Hf$_2$Se$_8$TaZr (P2/m), +0.5% uniaxial strain along [010]; PBE+D3(BJ); mean atomic volume: 23.3 A^3/atom
Fe3Co2Ni (P4/mmm), +0.5% biaxial strain in the (100) plane; EAM (force field); mean atomic volume: 11.4 A^3/atom
WMo3STe7 (P3m1); rev-vdW-DF2; mean atomic volume: 24.3 A^3/atom
2H-BaMnO3 (P63/mmc); DFT (PBEsol) (remark: not the ground state); mean atomic volume: 13.5 A^3/atom; vs experiment: volume 13.54 Å³/atom (diffraction)
Ge$_2$Si$_2$TiV (F222); PET-MAD-S 1.6 (machine-learned potential); mean atomic volume: 14.1 A^3/atom
Cd$_8$S$_4$Se$_3$Te (P3m1); MACE-MPA-0 (machine-learned potential); mean atomic volume: 29.0 A^3/atom
CuPt$_3$ (Pmmm); DFT (PBE); mean atomic volume: 14.8 A^3/atom
CoNiSe$_2$ (P$\bar{3}$m1); DFT (PBEsol); mean atomic volume: 14.4 A^3/atom
BaSrHf2O6 (P4/mmm), +1% biaxial strain in the (001) plane; DFT (PBE); mean atomic volume: 14.9 A^3/atom
CuW (R$\bar{3}$m); DFT (PBEsol); mean atomic volume: 13.9 A^3/atom
As$_3$In$_7$NP$_3$ (Imm2), +1.5% biaxial strain in the (001) plane; DFT (PBEsol); mean atomic volume: 25.1 A^3/atom
tetragonal ordered Ba0.5Ca0.5TiO3 (P4/mmm, no. 123), +0.75% [100] uniaxial strain; MACE-MPA-0 (machine-learned potential); mean atomic volume: 12.5 A^3/atom
TaMoC2 (P4/mmm), +2% uniaxial strain along [110]; PET-MAD-S 1.6 (machine-learned potential); mean atomic volume: 10.9 A^3/atom
rutile cobalt(II) fluoride, +0.8% biaxial strain in the (001) plane; DFT (PBEsol); mean atomic volume: 11.4 A^3/atom; vs experiment: unstrained CoF2 (P42/mnm): volume 11.68 Å³/atom (diffraction)
MoS$_6$W (P4mm); DFT (PBE); mean atomic volume: 32.9 A^3/atom
AgIn (Pm), +0.8% biaxial strain in the (001) plane; r2SCAN meta-GGA; mean atomic volume: 21.0 A^3/atom